According to GGA-PBEsol, Cu2ZnSnO4 in P-3m1 has a V/N of 13 Å³ per atom.
At the GGA-PBE level, La2CuAl in P4/mmm (-1.5% uniaxial strain along [001], other dimensions held) shows a D(E) averaged from about 0.2 eV below to about 0.2 eV above E$_F$ of 0.869 states/eV per atom, a Fermi-surface average of v$_F$ of 3.190 10⁵ m/s, a strain energy E$_s$ of 1.550 meV/atom and a uniaxial stress σ (positive in tension) of -1.181 GPa.
According to SevenNet-l3i5 (machine-learned potential), CuPdNiGa in F-43m has a V/N of 13 Å³ per atom.
At the RPBE level, Ag$_3$CdNiSe$_4$ in No. 215 (spin-polarized, FM) shows a formation enthalpy of 0.0 eV per atom.
According to r²SCAN+D3(BJ), Cs$_2$CuF$_6$Sb in No. 123 has a theoretical lowest direct band-gap energy E$_{dir}$ of 0.160 eV.
According to GGA-PBEsol, ε-Ag3Sn in Pmmn (-0.8% biaxial strain in the (001) plane) (remark: doubtful: the k-mesh, or the interpolation on it, may be too coarse) has a D(E) averaged from about 0.2 eV below to about 0.2 eV above E$_F$ of 0.272 states/eV per atom.
According to GGA-PBEsol, BaC$_2$CdCl$_2$N$_2$S$_2$ in No. 6 (at the lattice parameters of BaPbN$_2$C$_2$S$_2$Cl$_2$) has a theoretical band gap E$_g$ of 1.6 eV.
According to SCAN, aluminium nitride in No. 225 has a V/N of 8 Å³ per atom. As measured, AlN (P63mc) has a volume of 10.43 Å³/atom (diffraction).
According to GGA-PBEsol, a two-dimensional crystal of tungsten(IV) sulfide (biaxial in-plane strain ε = -2%) has a strain energy E$_s$ of 14.37 meV/atom and a mean in-plane 2D stress (positive = tensile) of -4.044 N/m.
According to GGA-PBEsol, As$_2$GaTl in No. 123 (at the lattice parameters of TlInAs$_2$) has a D(E) averaged from about 0.2 eV below to about 0.2 eV above E$_F$ of 0.381 states/eV per atom and a Fermi-surface average of v$_F$ of 8.938 10⁵ m/s.
At the optB88-vdW level, O$_6$SnSr$_2$Zr in No. 87 shows a theoretical lowest direct band-gap energy E$_{dir}$ of 4.234 eV.
According to r2SCAN meta-GGA, monoclinic niobium tungsten hafnium oxide NbWHf2O8 in Pm, #6 (in the NbWTi2O8 lattice) has a D(E) averaged from about 0.4 eV below to about 0.4 eV above E$_F$ of 0.272 states/eV per atom.
According to GGA-PBEsol, RuTi in No. 166 has a D(E) averaged from about 0.2 eV below to about 0.2 eV above E$_F$ of 0.795 states/eV per atom and a Fermi-surface average of v$_F$ of 5.250 10⁵ m/s.
According to rVV10, WV3Se4Te4 in P3m1 has a theoretical band gap E$_g$ of 0.0 eV.
At the GGA-PBE level, BiLiO$_2$ in No. 166 shows a theoretical band gap E$_g$ of 1.2 eV.
At the GGA-PBEsol level, CsKBrI in P4mm shows a formation enthalpy of -1.7 eV per atom.
At the SCAN level, CoNiSi$_2$ in No. 123 (under biaxial strain of -3.6% in the (100) plane) shows a D(E) averaged from about 0.2 eV below to about 0.2 eV above E$_F$ of 0.516 states/eV per atom, a strain energy E$_s$ of 16.02 meV/atom and a mean biaxial stress (tension positive) of -4.999 GPa.
At the PET-OMAD-S (machine-learned potential) level, PbMgCdSn2S5 in I4mm shows a minimum optical phonon frequency ω$_{min}$ at the Γ point (imaginary modes negative) of -32.70 cm-1.
According to GGA-PBEsol, C$_2$InNb in No. 186 (under biaxial strain of -4.5% in the (0001) plane) has an ε$_{zz}$ (z normal to the (0001) plane) of 4.676 %.
According to optB88-vdW, MgCdW2O8 in P2 (on the lattice of MgZnW2O8) (remark: doubtful) has a directionally averaged hole effective mass (harmonic mean) of 1.589 m_0.
According to GGA-PBE, B$_6$Mo$_5$ in No. 65 (under biaxial strain of +3% in the (001) plane) (remark: doubtful: the average over energy may be far from the value at the Fermi level itself, and can even change the other way) has a D(E) averaged from about 0.4 eV below to about 0.4 eV above E$_F$ of 0.409 states/eV per atom.
According to GGA-PBEsol, edgarbaileyite (Hg$_6$O$_7$Si$_2$) has a smallest first-neighbour distance of silicon of 1.624 Å and a longest Si bond length in the first coordination shell of 1.655 Å.
According to GGA-PBEsol, CoO$_3$Zn$_2$ in No. 36 (spin-polarized, FM) has a magnetic moment of 0.5 μB/atom.
At the LAK level, AgCu$_3$Se$_2$ in No. 166 (remark: doubtful: it includes the strain energy of another functional's geometry) shows a formation enthalpy of -0.1 eV per atom.